Q: What does r2SCAN give for Co2Si (P63/mmc) (at 6 GPa)?
A: The lattice parameter along the a axis is 3.826 Å, the c lattice constant is 4.789 Å, the crystal density is 7.985 g/cc and the mean nearest-neighbour distance is 2.271 Å.
Experimentally, Co2Si (Pnma) at ambient pressure has a density of 7.46 g/cm³ (X-ray).

Task: estimate the r2SCAN result for Sn2Si4C5Ge (Pm) (uniaxial [100] strain of -1.2%).
Answer: lattice parameter along the a axis 4.540 Å, unit-cell parameter b 3.193 Å, c lattice constant 10.90 Å, crystal density 5.069 g/cc, mean nearest-neighbour distance 1.985 Å and minimum first-shell coordination distance d_min of Sn 2.118 Å

Q: What does PBEsol give for MgAl2S4 (Pnma) (+2.25% biaxial strain in the (010) plane)?
A: The lattice parameter along the a axis is 12.76 Å, the unit-cell parameter b is 7.092 Å, the c lattice constant is 6.042 Å, the crystal density is 2.509 g/cc, the mean nearest-neighbour distance is 2.333 Å and the minimum first-shell coordination distance d_min of S is 2.249 Å.
Experiment gives MgAl2S4 (Pnma) a = 12.511, b = 7.22, c = 5.921 Å (diffraction, on the paper's own axes).

Q: What does PBE give for Ti2SrBaSe6 (P4/mmm) (external pressure of 8 GPa)?
A: The lattice parameter along the a axis is 4.881 Å, the c lattice constant is 9.746 Å, the crystal density is 5.681 g/cc, the mean nearest-neighbour distance is 2.636 Å, the minimum first-shell coordination distance d_min of Ti is 2.427 Å and the maximum distance from Ti to its first-shell neighbors is 2.446 Å.

Q: What does PBEsol give for ZnCd2SeTe2 (P3m1) (biaxial ε_∥ = +0.75%, (0001) plane)?
A: The lattice parameter along the a axis is 4.426 Å, the c lattice constant is 10.73 Å, the crystal density is 5.693 g/cc, the mean nearest-neighbour distance is 2.645 Å, the minimum first-shell coordination distance d_min of Zn is 2.627 Å and the maximum distance from Zn to its first-shell neighbors is 2.676 Å.

Q: What does r2SCAN give for SnIn2CuAu4 (Pmm2) (external pressure of 16 GPa)?
A: The lattice parameter along the a axis is 3.085 Å, the unit-cell parameter b is 4.365 Å, the c lattice constant is 10.34 Å, the crystal density is 14.31 g/cc, the mean nearest-neighbour distance is 2.682 Å and the minimum first-shell coordination distance d_min of In is 2.562 Å.

Q: What does PBEsol give for Ta2YLaO8 (P2) (uniaxial [001] strain of -0.8%)?
A: The lattice parameter along the a axis is 5.208 Å, the unit-cell parameter b is 5.572 Å, the c lattice constant is 5.336 Å, the crystal density is 7.749 g/cc, the mean nearest-neighbour distance is 1.991 Å and the minimum first-shell coordination distance d_min of Y is 2.278 Å.

Q: What does PBEsol give for Sn3Cu2Ni6Pd (P-3m1)?
A: The lattice parameter along the a axis is 4.192 Å, the c lattice constant is 10.32 Å, the crystal density is 9.963 g/cc, the mean nearest-neighbour distance is 2.522 Å, the minimum first-shell coordination distance d_min of Ni is 2.498 Å and the maximum distance from Ni to its first-shell neighbors is 3.135 Å.

Task: estimate the rev-vdW-DF2 result for PbMgO2 (P4mm).
Answer: lattice parameter along the a axis 3.992 Å, crystal density 6.242 g/cc and mean nearest-neighbour distance 2.104 Å

Q: What does PBEsol give for nickel(II) tungstate (NiWO4) (P2/c) (uniaxial [001] strain of +1.5%)?
A: The lattice parameter along the a axis is 4.507 Å, the unit-cell parameter b is 5.602 Å, the c lattice constant is 4.966 Å, the crystal density is 8.119 g/cc, the mean nearest-neighbour distance is 1.883 Å and the minimum first-shell coordination distance d_min of W is 1.813 Å.
As measured, NiWO4 (P2/c) has a = 4.6, b = 5.666, c = 4.912 Å (powder X-ray diffraction, on the paper's own axes).

Q: What does PBE give for Co4Nb3Ti (P4/mmm) (biaxial ε_∥ = +1%, (001) plane)?
A: The lattice parameter along the a axis is 6.180 Å, the c lattice constant is 3.010 Å, the crystal density is 8.122 g/cc, the mean nearest-neighbour distance is 2.624 Å, the minimum first-shell coordination distance d_min of Nb is 2.654 Å and the maximum distance from Nb to its first-shell neighbors is 3.090 Å.

Q: What does PBEsol give for wurtzite aluminium antimonide (biaxial ε_∥ = +0.75%, (0001) plane)?
A: The lattice parameter along the a axis is 4.382 Å, the c lattice constant is 7.132 Å, the crystal density is 4.165 g/cc, the mean nearest-neighbour distance is 2.680 Å, the minimum first-shell coordination distance d_min of Al is 2.680 Å and the maximum distance from Al to its first-shell neighbors is 2.681 Å.
Experimentally, unstrained AlSb (cubic, F-43m) has a density of 4.26 g/cm³ (298 K).